Calculated properties

| Crystal | Symmetry | System | Functional | Remark | Result | experiment |
|---|---|---|---|---|---|---|
| ordered NiS₀.₅Se₁.₅ | C2/m, no. 12 | - | r2SCAN+D3(BJ) | - | average DOS within approximately ±0.4 eV of the Fermi level 0.435 states/eV per atom | - |
| intermetallic Ni₂AgIn₃ | Cmmm, no. 65 | - | PBEsol | - | average DOS within approximately ±0.4 eV of the Fermi level 0.459 states/eV per atom | - |
| cobalt nickel boride (Co₂NiB) | C2, no. 5 | Pd_Ni, 1 in 8 | HSE06 | - | average DOS within approximately ±0.4 eV of the Fermi level 0.235 states/eV per atom; spin polarisation of the electronic states near the Fermi level -12.28 %; total spin magnetic moment of the cell 31.51 Bohr magnetons; largest atomic spin magnetic moment 2.123 Bohr magnetons | - |
| Hf5TiZr2O2 | I4/mmm | - | TM | - | average DOS within approximately ±0.4 eV of the Fermi level 0.792 states/eV per atom | - |
| Sc₅SbSe₅ | C2/m, no. 12 | - | r2SCAN+SOC | - | average DOS within approximately ±0.4 eV of the Fermi level 0.378 states/eV per atom | - |
| NbMo2CrN4 | P3m1 | F substituting for N (next to 6 Mo), 1 in 16 | HSE12 | doubtful: the cells may differ in a second way, such as a distortion that only some of them made, so their differences needn't come from the stated change | average DOS within approximately ±0.4 eV of the Fermi level 0.301 states/eV per atom | - |
| AuAg2 | I41/amd | - | r²SCAN | - | average DOS within approximately ±0.4 eV of the Fermi level 0.283 states/eV per atom | - |
| hafnium niobium carbide (Hf₄NbC₄) | I4/m, no. 87 | - | r2SCAN+D3(BJ)-ATM | - | average DOS within approximately ±0.4 eV of the Fermi level 0.377 states/eV per atom | - |
| strontium titanium vanadium oxide (SrTiVO₅) | C2/c, no. 15 | Vac_O (q = 0) (site 3 of 3), 32-atom cell | AM05 | - | average DOS within approximately ±0.4 eV of the Fermi level 0.371 states/eV per atom; spin polarisation of the electronic states near the Fermi level 69.34 %; total spin magnetic moment of the cell 5.965 Bohr magnetons; largest atomic spin magnetic moment 1.831 Bohr magnetons | - |
| intermetallic RhPtNiAl₃ | P4mm, no. 99 | Ga_Al (next to 6 Al, 4 Pt and 4 Rh), 1 in 12 | r²SCAN | - | average DOS within approximately ±0.4 eV of the Fermi level 0.364 states/eV per atom | - |
| Ta₄Mo₄S₂Se₁₃I | Cm, no. 8 | - | r2SCAN+D3(BJ) | - | average DOS within approximately ±0.4 eV of the Fermi level 0.411 states/eV per atom | - |
| strontium calcium ruthenium oxide (Sr₃CaRu₂O₉) | P2₁/c, no. 14 | - | PBEsol | not the ground state; doubtful: the moment doesn't fit the electron count, so bands are partly filled on this k-mesh | average DOS within approximately ±0.4 eV of the Fermi level 0.416 states/eV per atom; spin polarisation of the electronic states near the Fermi level 38.69 %; largest atomic spin magnetic moment 1.383 Bohr magnetons | ordered moment = 1.77 μB (for Ru, 1.5 K, neutron powder diffraction) |
| potassium tantalum ruthenium oxide (K₂TaRuO₆) | Fm3̄m, no. 225 | Nb_Ta, 1 in 4 | LDA | not the ground state; doubtful | average DOS within approximately ±0.4 eV of the Fermi level 0.431 states/eV per atom; spin polarisation of the electronic states near the Fermi level 11.66 %; total spin magnetic moment of the cell 5.198 Bohr magnetons; largest atomic spin magnetic moment 0.763 Bohr magnetons | - |
| calcium bismuth antimonide (Ca₄Bi₂Sb) | I4̄2d, no. 122 | - | HSE06 | - | average DOS within approximately ±0.4 eV of the Fermi level 0.502 states/eV per atom | - |
| hafnium nickel silicide (Hf₂NiSi₂) | P4/mbm, no. 127 | V_Ni (q = 0), 30-atom cell | BLYP | - | average DOS within approximately ±0.4 eV of the Fermi level 0.419 states/eV per atom | - |
| zirconium carbide (Zr₃C₂) | R3̄m, no. 166 | - | HLE17 | - | average DOS within approximately ±0.4 eV of the Fermi level 0.602 states/eV per atom | - |